First-principles data

LiPbOI(010) surface (C2/m, no. 12), 10.1 Å film by DFT (PBE) => valence band maximum below the vacuum level 5.70 eV
θ-Al2O3(001) surface, 10.9 Å film by DFT (LDA) => valence band maximum below the vacuum level 6.92 eV
vacancy-ordered double perovskite Cs2SnBr6 (Fm-3m), (111) surface, 18.7 Å film by DFT (r2SCAN) => valence band maximum below the vacuum level 6.55 eV
Al4GeO8 (C2/m), (001) surface, 22.7 Å film by DFT (r2SCAN) => valence band maximum below the vacuum level 6.87 eV
B2O3 (R-3c, no. 167), free-standing 2D crystal, 3 layers by r2SCAN+rVV10 => valence band maximum below the vacuum level 7.51 eV
ordered Sn0.25Ge0.75S0.5Se0.5 (Pm, no. 6), free-standing 2D crystal, 1 layer by r2SCAN+rVV10 (remark: doubtful) => valence band maximum below the vacuum level 5.01 eV
β-Sn3N4(0001) surface, 3.5 Å film by DFT (PBE) => valence band maximum below the vacuum level 6.06 eV; vs expt.: Sn3N4 (Fd-3m): ionisation energy = 5.9 eV (film)
ordered Cd0.5Hg0.5S0.5Se0.5(11-20) surface (R3m, no. 160), 4.2 Å film by HSE03 => valence band maximum below the vacuum level 6.02 eV
ordered H2Cd0.5Zn0.5O2 (P2/m, no. 10), free-standing 2D crystal, 2 layers by DFT (r2SCAN) => valence band maximum below the vacuum level 4.26 eV
bulk Janus 3R-MoSSe, free-standing 2D crystal, 1 layer by r2SCAN+rVV10 (remark: doubtful) => valence band maximum below the vacuum level 6.21 eV
In2GaP3(100) surface (Imm2, no. 44), 6.0 Å film by HSE06@PBE => valence band maximum below the vacuum level 5.64 eV
InGaS3(11-20) surface (R3c, no. 161), 12.7 Å film by DFT (PBEsol) => valence band maximum below the vacuum level 6.61 eV
MgCd2S3(100) surface (Pmn21, no. 31), 8.2 Å film by DFT (PBEsol) => valence band maximum below the vacuum level 6.17 eV
zinc blende MgSe(110) surface (F-43m, no. 216), 6.3 Å film by DFT (PBE) => valence band maximum below the vacuum level 5.90 eV
rock-salt NaCl (Fm-3m), (001) surface, 8.4 Å film by SCAN => valence band maximum below the vacuum level 7.06 eV; vs expt.: NaCl (Fm-3m): ionisation energy = 8.54 eV (photoelectric threshold)
rutile (TiO2), (100) slab, 13.9 Å film by hybrid DFT (HSE06) => valence band maximum below the vacuum level 8.61 eV; vs expt.: TiO2 (P42/mnm): ionisation energy = 8.2 eV ((110) face)